DFT results

| Crystal | Space group | Case | Method | Result | measured |
|---|---|---|---|---|---|
| Sn4Rh3 | R-3m, No. 166 | - | optB88-vdW | average DOS within approximately ±0.2 eV of the Fermi level 0.848 states/eV per atom | - |
| C6H4BClF3AsO2 | C2/c, No. 15 | - | r²SCAN+D3(BJ) | avg. NN distance at the As site (2 neighbors) 1.847 Å | - |
| Mn2VZrHf2Si4 | Cm, No. 8 | uniaxial strain ε = +2.4% along [010] | PET-OMAD-S (machine-learned potential) | strain energy 4.452 meV per atom; longitudinal stress in uniaxial tension (+) or compression (−) 4.068 GPa | - |
| AlNi2Nb | P4/mmm, No. 123 | - | PET-OMat-S (machine-learned potential) | single-crystal elastic constant C44 120.0 GPa; Poisson's ratio (Voigt–Reuss–Hill average) 0.297; longitudinal acoustic velocity (polycrystalline average) 6.128 km s⁻¹; polycrystalline transverse sound velocity 3.293 km s⁻¹; θD^el 463.8 K | AlNi2Nb (Fm-3m): Debye temperature = 280 K (calorimetric, low-temperature specific heat) |
| V2TiSrO8 | P-3m1, No. 164 | +3.6% isotropic strain within the (11-20) plane | r2SCAN | calculated minimum direct band gap 2.539 eV | - |
| PdMoTiHf | P4mm, No. 99 | - | GAM | average DOS within approximately ±0.2 eV of the Fermi level 0.730 states/eV per atom; average vF 3.657 10⁵ m/s; Hill shear modulus 72.51 GPa; Hill-averaged Young's modulus 187.6 GPa; single-crystal elastic constant C11 246.0 GPa; single-crystal elastic constant C12 114.5 GPa | - |
| spinel cadmium aluminate | Fd-3m, No. 227 | at a pressure of 4 GPa | CHGNet 0.3.0 (machine-learned potential) | bulk elastic modulus 200 GPa | - |
| Bi5Ta3In | P6/mmm, No. 191 | -3% (10-10) biaxial strain, out-of-plane dimension fixed | rev-vdW-DF2 | calculated VBM–CBM gap 0.00 eV | - |